Simulation summary

| Crystal | Symmetry | System | Functional | Result | experimental value |
|---|---|---|---|---|---|
| rhombohedral Mg8Au6Zn | R-3 | - | r2SCAN | shear modulus 28 GPa; modulus of elasticity in tension 74 GPa | - |
| rhombohedral Ge3Te4 | R-3m | - | r²SCAN+rVV10 | bulk modulus K 38 GPa | - |
| 4H-tin(IV) selenide | P63mc | - | vdW-DF-cx | E_f -0.34 eV/atom | SnSe2 (P-3m1): formation enthalpy -124.7 kJ/mol (298 K) |
| Ge3Se4 | P212121 | - | HSE06 | theoretical electronic band gap 1.03 eV | - |
| Zr6ON | R32 | - | r2SCAN | density ρ 6.61 g/cm³; decomposition energy ΔEd (compound minus competing phases) 6 meV atom⁻¹; cohesion energy 6.50 eV/atom; total density of states (TDOS) at EF 0.72 per eV per atom | - |
| cubic BaSrMgWO6 | F-43m | - | PBEsol | shear modulus 84 GPa; modulus of elasticity in tension 210 GPa | - |
| lithium tungsten oxide(IV) | - | - | HSE06 | theoretical minimum direct band gap 5.34 eV; theoretical band gap including spin-orbit coupling 5.21 eV | Li2WO4 (R-3): optical gap 4.1 eV (direct allowed Tauc fit, UV-Vis Kubelka-Munk Tauc plot) |
| two-layer pseudowollastonite (CaSiO3) | C2/c | (10-1) surface | r2SCAN | surface energy 0.78 J/m² | - |
| tetragonal ordered Hg0.2Zn0.8Se | I-4 | - | HSE06 | theoretical minimum direct band gap 1.84 eV | - |
| trigonal Cs3ScV2O8 | P-3m1 | - | r²SCAN+rVV10 | cell volume per atom 17.7 Å³ per atom | - |
| PbGa2O4 | Ama2 | - | r2SCAN | magnetization M 0.00 μB per atom | - |
| Ti3NbIr2 | P4/mmm | - | r2SCAN | average surface energy γ_avg of the Wulff particle 2.15 J/m²; equilibrium crystal shape (ECS) flatness 1; elongation of the Wulff shape 1.09; sphericity Ψ of the equilibrium particle shape 0.95; ΔEf (5 nm particle) -0.397 eV/atom | - |
| hexagonal Hf2GeN | P63/mmc | Si at an interstitial site | r2SCAN | single-atom silicon binding energy in the host -1.48 eV; volume occupied by a single inserted Si atom 12.1 Å³; change in the cell's net magnetic moment due to a single silicon interstitial 0.00 Bohr magnetons | - |
| orthorhombic ScZn11Al (100) surface | Imm2 | - | r2SCAN | surface energy 1.04 J/m² | - |
| rhombohedral Na2Ba2Mg15 (01-12) surface | R-3m | - | r²SCAN+rVV10 | surface energy 0.73 J/m² | - |
| 1T-silicon ditelluride | - | - | r²SCAN+rVV10 | magnetization M 0.00 μB per atom | - |
| defect chalcopyrite HgAl2Se4 | I-4 | - | r²SCAN+rVV10 | cell volume per atom 25.5 Å³ per atom | volume 24.99 Å³/atom (diffraction) |
| monoclinic Hf2CoGe2 (001) surface | C2/m | - | the study of adsorption in HSE06 (starting from r²SCAN's structures) | HSE06 ΔE_ads(O) -1.368 eV | - |
| rhombohedral MgTiN2 (0001) surface | R-3m | - | r2SCAN | ionisation energy 2.38 eV | - |
| triclinic Sr16Ge7O28(CO4) | P1 | compare: mixture | PBEsol against the same mixture relaxed again | formation energy with respect to competing phases (PBEsol) 19 meV atom⁻¹ | - |
| triclinic VS2Cl2 | P-1 | - | HSE06 | theoretical electronic band gap 2.57 eV | - |
| orthorhombic KLuZnSe3 | Cmcm | - | HSE06 | cell volume per atom 27.4 Å³ per atom | - |
| hexagonal Hf2InN | P63/mmc | Al at an interstitial site | LDA | single-atom aluminum binding energy in the host -2.80 eV; insertion voltage V_ins (one Al atom added) -0.93 V; volume occupied by a single inserted Al atom 13.2 Å³; change in the cell's net magnetic moment due to a single aluminum interstitial 0.00 Bohr magnetons | - |
| triclinic Ag16Zn8MoSi7O32 | P1 | - | r2SCAN | cell volume per atom 13.3 Å³ per atom | - |